Calculated properties

TiSn2S3Se3 (P3m1, trigonal), lattice fixed to that of ZrSn2S3Se3 by PET-OMAD-S+D3(BJ) (machine-learned potential) (remark: without LO-TO splitting) -> top optical phonon 327 cm⁻¹
Zr2AuC (R-3m, rhombohedral) by MACE-MPA-0 (machine-learned potential) (remark: without LO-TO splitting) -> top optical phonon 454 cm⁻¹
xenotime-type LuPO4, under 4 GPa pressure by DFT-r2SCAN (remark: without LO-TO splitting) -> top optical phonon 1090 cm⁻¹ [measured: LuPO4 (I41/amd) at ambient pressure: highest zone-centre phonon 1069 cm⁻¹ (single crystal, polarized micro-Raman at room temperature)]
WMoSe4 (Cm, monoclinic), under 2 GPa pressure by rVV10 (remark: without LO-TO splitting) -> top optical phonon 321 cm⁻¹
Sc2InAlN4 (C2/m, monoclinic) by DFT-PBEsol (remark: without LO-TO splitting) -> top optical phonon 650 cm⁻¹
CoSi (Pnma, orthorhombic) by DFT-r2SCAN (remark: without LO-TO splitting) -> top optical phonon 467 cm⁻¹ [measured: CoSi (B20 cubic, P213): highest zone-centre phonon 423.4 cm⁻¹ (single crystal, 40 K, inelastic neutron scattering)]
Ga3AlPBi3 (Pmm2, orthorhombic), lattice fixed to that of Ga3AlPSb3 by DFT-PBEsol (remark: without LO-TO splitting) -> top optical phonon 399 cm⁻¹
InS (Fmm2, orthorhombic) by rVV10 (remark: without LO-TO splitting) -> top optical phonon 277 cm⁻¹ [measured: InS (Pnnm): highest zone-centre phonon 317.6 cm⁻¹ (single crystal, 300 K, Raman scattering)]
Be2SnZn2Te5 (Imm2, orthorhombic) by DFT-r2SCAN (remark: without LO-TO splitting) -> top optical phonon 477 cm⁻¹
RaTiO3 (Pm-3m, cubic) by r²SCAN+D3(BJ)-ATM (remark: without LO-TO splitting) -> top optical phonon 452 cm⁻¹
BaAgBSe3 (C2/m, monoclinic), under 6 GPa pressure by DFT-PBEsol (remark: without LO-TO splitting) -> top optical phonon 748 cm⁻¹
TiNbRu2 (P4/mmm, tetragonal), +1.2% shear deformation between [100] and [001] by HSE12 (remark: without LO-TO splitting) -> top optical phonon 275 cm⁻¹
Zn2HfO4 (C2/m), +1% biaxial strain in the (010) plane by DFT-HSE06 (remark: without LO-TO splitting) -> top optical phonon 725 cm⁻¹
3R-MoSe2 (R3m, rhombohedral), uniaxially strained by -3% along [11-20] by rVV10 (remark: without LO-TO splitting) -> top optical phonon 331 cm⁻¹ [measured: MoSe2 (2H, P63/mmc): highest zone-centre phonon 353 cm⁻¹ (few layers, film, 2 layers, 300 K, confocal Raman)]
Ca4ZnO5 (I4, tetragonal), +1.8% shear deformation between [001] and [110] by DFT-HSE06 (remark: without LO-TO splitting) -> top optical phonon 455 cm⁻¹
W2Mo2S7Se (P3m1, trigonal), -0.75% (0001) biaxial strain by HSE06+D3(BJ) (remark: without LO-TO splitting) -> top optical phonon 505 cm⁻¹
BaAuZnGa2 (I-4m2) by DFT-HSE06 (remark: without LO-TO splitting) -> top optical phonon 164 cm⁻¹
MgAg2SiTe4 (I-42m) by DFT-r2SCAN (remark: without LO-TO splitting) -> top optical phonon 350 cm⁻¹
InSbS3 (Cmc21, orthorhombic) by rVV10 (remark: without LO-TO splitting) -> top optical phonon 294 cm⁻¹
half-Heusler TiCoAs (F-43m, cubic) by DFT (LDA) (remark: without LO-TO splitting) -> top optical phonon 301 cm⁻¹
Pt2CuAl (I4/mmm, tetragonal) by HISS (remark: without LO-TO splitting) -> top optical phonon 279 cm⁻¹
AuCd-type NbPt, +5.4% shear deformation between [010] and [001] by PET-OMat-S (machine-learned potential) (remark: without LO-TO splitting) -> top optical phonon 198 cm⁻¹
La3SnO (Pm-3m, cubic) by SevenNet-0 (machine-learned potential) (remark: without LO-TO splitting) -> top optical phonon 153 cm⁻¹
NbIrNiZn (I-4m2, tetragonal) by DFT-PBEsol (remark: without LO-TO splitting) -> top optical phonon 251 cm⁻¹